DFT results

| Formula | Space group | Case | measured | Functional | Remark | Result |
|---|---|---|---|---|---|---|
| Pb5C3Ge2 | P3m1, trigonal | at 1.5 GPa | - | LDA | - | volume 21 Å³ per atom |
| NaLiI6O16 | P-4, tetragonal | -1.6% biaxial strain in the (100) plane | - | r²SCAN+D3(BJ)-ATM | doubtful: the cells may differ in a second way, such as a distortion that only some of them made, so their differences needn't come from the stated change | m_h* (harmonic average over directions) 3.207 m0 |
| cubic LaAlO3 | - | -3% uniaxial strain along [111] | unstrained LaAlO3 (Pm-3m): volume = 11.11 Å³/atom (diffraction) | LDA | - | volume 10 Å³ per atom |
| SnTiSi2O8 | Cmmm | - | - | r2SCAN | - | calculated band gap E_g 2.3 eV |
| Ba2TiSnO6 | Fm-3m, cubic | at 6 GPa | - | r2SCAN | - | lattice constant a 8.043 Å; volumetric mass density 6.858 g/cc; mean distance to the closest neighbouring atom 2.149 Å |
| ordered Sc0.75Ga0.25N | Cmmm, orthorhombic | - | - | PBEsol | - | G_Hill 136.0 GPa; Hill-averaged Young's modulus 335.8 GPa; Poisson's ratio from the Hill-averaged bulk and shear moduli 0.235; longitudinal acoustic velocity (polycrystalline average) 8.855 km/s; shear sound speed (polycrystalline) 5.213 km/s |
| Na4RuIrO6 | C2, monoclinic | +1.5% uniaxial strain along [100], other dimensions held | - | HSE06@PBE | - | calculated band gap E_g 0.9 eV |
| CdZnAsCl | R3m, rhombohedral | - | - | PBEsol | - | formation energy -0.4 eV/atom |
| NbMoCSi | P3m1, trigonal | P3m1 order with 14% unlike pairs | - | rSCAN | - | DOS within ~0.4 eV of E_F 0.580 states/eV per atom |
| Mn2RuPtSb2 | Pmn2_1, orthorhombic | - | - | MACE-MPA-0 (machine-learned potential) | - | bulk modulus B_0 70 GPa |
| ordered Ta0.2Nb0.8N | Cm, monoclinic | -1.5% biaxial strain in the (001) plane | - | r2SCAN | - | DOS within ~0.2 eV of E_F 0.072 states/eV per atom; elastic strain energy 11.67 meV per atom; average in-plane stress (σ_xx + σ_yy)/2 (tensile > 0) -11.43 GPa |
| TmFe6Ga6 | Immm, orthorhombic | - | - | PBE | - | formation energy -0.3 eV/atom |
| Y3ScCu4 | Im-3m, cubic | +1% biaxial strain in the (111) plane | - | r2SCAN | - | lattice constant a 6.848 Å; volumetric mass density 5.853 g/cc; mean distance to the closest neighbouring atom 2.930 Å; d_min(Sc–first shell) 2.930 Å; maximum first-shell Sc–neighbour separation r_max 2.977 Å; strain perpendicular to the (111) plane -0.775 % |
| NaMgAs | P4/nmm, tetragonal | at 2 GPa | NaMgAs (P4/nmm) at ambient pressure: volume = 23.18 Å³/atom (diffraction) | PBE | - | volume 23 Å³ per atom |
| SnSeTe | P3m1, trigonal | - | - | PBE+D3(BJ) | - | DOS within ~0.2 eV of E_F 0.506 states/eV per atom; average Fermi velocity 7.201 10⁵ m/s |
| Mn2Ni4InGa | R-3m, rhombohedral | -2.4% uniaxial strain along [1-100] | - | PBEsol | - | calculated band gap E_g 0.0 eV |
| Sr2HfSnO6 | P4/mmm, tetragonal | at 16 GPa | - | PBE | - | volume change -8.217 % |
| CdHg5Te6 | C2, monoclinic | - | - | HSE06@PBE | - | calculated E_g^dir 1.053 eV |
| B2 NiAl | Pm-3m, cubic | -2% uniaxial strain along [110] | unstrained NiAl (Pm-3m): volume = 11.96 Å³/atom (diffraction) | PET-OMat-S (machine-learned potential) | - | volume 12 Å³ per atom |
| MgHf2O5 | Cmcm, orthorhombic | at 2.5 GPa | - | PBEsol | - | volume 13 Å³ per atom |
| CsOs2O6 | Fd-3m, cubic | +3% uniaxial strain along [001] | - | SevenNet-0 (machine-learned potential) | - | volume 15 Å³ per atom |
| ZrMoCS | P-6m2, hexagonal | +1% biaxial strain in the (0001) plane | - | PET-MAD-S 1.6 (machine-learned potential) | - | elastic strain energy 2.552 meV per atom; average in-plane stress (σ_xx + σ_yy)/2 (tensile > 0) 2.889 GPa |
| Si5CGe4 | Imm2, orthorhombic | - | - | GFN1-xTB (tight binding) | - | G_Hill 43.55 GPa; Hill-averaged Young's modulus 111.9 GPa; Poisson's ratio from the Hill-averaged bulk and shear moduli 0.285; H_V (empirical estimate) 6.576 GPa; longitudinal acoustic velocity (polycrystalline average) 6.287 km/s; shear sound speed (polycrystalline) 3.447 km/s |
| InAlO3 | Cm, monoclinic | -1% biaxial strain in the (001) plane | - | PBEsol | - | elastic strain energy 1.557 meV per atom; average in-plane stress (σ_xx + σ_yy)/2 (tensile > 0) -1.956 GPa |
| Ba3Ti2SnO9 | Cmmm, orthorhombic | - | - | PBE | - | volume 14 Å³ per atom |
| LiF | F-43m, cubic | at 6 GPa | LiF (Fm-3m) at ambient pressure: optical gap = 12.61 eV (at an unstated temperature) | HSE06@PBE | - | calculated band gap E_g 10.5 eV |
| BaSrTi2O6 | P4mm, tetragonal | +1.6% biaxial strain in the (001) plane, other dimensions held | - | r2SCAN | - | elastic strain energy 8.114 meV per atom; average in-plane stress (σ_xx + σ_yy)/2 (tensile > 0) 6.265 GPa |
| MgAu4S6 | R-3m, rhombohedral | - | - | PBE+rVV10L | - | DOS within ~0.4 eV of E_F 0.424 states/eV per atom |
| GeTe | Pnma, orthorhombic | - | GeTe (R3m): bulk modulus = 36.7 GPa (resonant ultrasound spectroscopy at room temperature) | rVV10 | - | bulk modulus B_0 28 GPa |
| Mg2CdZnSe4 | Pm, monoclinic | +2% uniaxial strain along [100] | - | PET-MAD-S 1.6 (machine-learned potential) | - | elastic strain energy 2.184 meV per atom; uniaxial tensile stress (negative in compression) 1.363 GPa |
| SnGe5 | P3m1 | at 6 GPa | - | LDA | - | calculated band gap E_g 0.0 eV |
| ordered AlP0.5As0.5 | R3m, rhombohedral | - | - | HSE06@PBE | - | calculated band gap E_g 2.1 eV |